First-principles data

Calculations on Cs2WBr6 (space group Fm-3m) with DFT-PBEsol yield a density of states N(E) averaged over approximately E_F ± 0.2 eV of 1.225 states/eV per atom.
With rev-vdW-DF2, we obtain for monoclinic AgPd3Zn2Si4 (space group C2) (remark: doubtful: it includes the strain energy of another functional's geometry) a mixing enthalpy with respect to C2/m Pd2ZnSi2 and C2/m Ag2ZnSi2 of -6.715 meV/atom.
With PET-MAD-S 1.6+D3(BJ) (machine-learned potential), we obtain for a 2D slab of trigonal AlAsSiS (space group P3m1) (3 layers) a cleavage energy E_cl of 0.30 J m⁻².
Calculations on orthorhombic ordered Cd0.8Hg0.2S0.6Se0.4 (space group Imm2) with PET-MAD-S 1.6 (machine-learned potential) yield an isotropic shear modulus μ (Hill approximation) of 14.50 GPa, a Young's modulus E in the Hill approximation of 39.92 GPa, a ν_H of 0.376, a polycrystalline longitudinal sound velocity of 3.617 km/s, a transverse sound velocity v_t of the polycrystalline aggregate of 1.611 km/s and a Debye temperature from elastic constants of 180.7 K.
Calculations on a neutral Ti-on-Ni antisite in HfTiNi2Cu2In2 (space group P-4m2) (32-atom cell) with r2SCAN+rVV10 yield a density of states N(E) averaged over approximately E_F ± 0.4 eV of 0.455 states/eV per atom, a spin polarization near E_F of -2.55 %, a net spin magnetic moment per cell of 3.449 Bohr magnetons and a maximum atom-resolved spin moment of 1.461 Bohr magnetons.
Calculations on tetragonal Ti2TaBi (space group P4/mmm) with DFT-PBEsol yield a theoretical energy gap of 0.00 eV.
Calculations on a substitutional aluminum impurity at the tin site (AlSn) (6-fold site) in orthorhombic CuMn2Sn2 (space group Pmma) (12.5% Al) with AM05 yield a density of states N(E) averaged over approximately E_F ± 0.4 eV of 0.702 states/eV per atom, a spin polarization near E_F of -23.53 %, a net spin magnetic moment per cell of 20.66 Bohr magnetons and a maximum atom-resolved spin moment of 2.908 Bohr magnetons.
Calculations on a substitutional iron impurity at the indium site (FeIn) (site 1 of 3) in rhombohedral In7Te10 (space group R32) (1 in 14) with vdW-DF2 yield a theoretical largest spacing between adjacent energy levels near the Fermi level of 0.370 eV and a theoretical HOMO-LUMO gap of 0.106 eV.
Calculations on trigonal Y3Cu2In3 (space group P31m) with DFT-PBEsol yield a density of states N(E) averaged over approximately E_F ± 0.4 eV of 0.648 states/eV per atom.
With DFT-PBEsol, we obtain for the (001) surface of SrAgBi (space group P4/nmm) (7.5 Å film) a surface energy per unit area of 0.34 J m⁻².
With DFT-PBEsol, we obtain for neutral helium at an interstitial site (He(i)) in double perovskite Ca2FeSbO6 (40-atom cell) (remark: not the ground state; doubtful) a theoretical largest spacing between adjacent energy levels near the Fermi level of 0.502 eV.
With DFT-r2SCAN, we obtain for the (100) surface of MgAg2GeTe4 (space group I-42m) (6.3 Å film) an E_vac − E_CBM of 3.97 eV.
Calculations on a substitutional iridium impurity at the cobalt site (IrCo) (site 2 of 3) in orthorhombic Co3NiSi2 (space group Pmn2_1) (1 in 12) with DFT-r2SCAN yield a density of states N(E) averaged over approximately E_F ± 0.4 eV of 0.469 states/eV per atom, a spin polarization near E_F of -24.33 %, a net spin magnetic moment per cell of 9.716 Bohr magnetons and a maximum atom-resolved spin moment of 1.182 Bohr magnetons.
With HSE12s, we obtain for the (11-20) surface plane of trigonal Li2TiN2 (space group P-3m1) (6.1 Å film) a theoretical energy gap of 2.81 eV.
In experiments on undoped CaSnO3 (R-3), the band gap is 4.4 eV (powder, optical absorption). With DFT-HSE06, we obtain for Ba substituting for Ca in CaSnO3 (space group R-3) (1 in 6) a theoretical largest spacing between adjacent energy levels near the Fermi level of 4.558 eV and a theoretical HOMO-LUMO gap of 4.558 eV.
With OFR2, we obtain for the neutral aluminum vacancy (VAl) (13-fold site) in trigonal RhZn2Al6 (space group P31m) (27-atom cell) a density of states N(E) averaged over approximately E_F ± 0.4 eV of 0.355 states/eV per atom.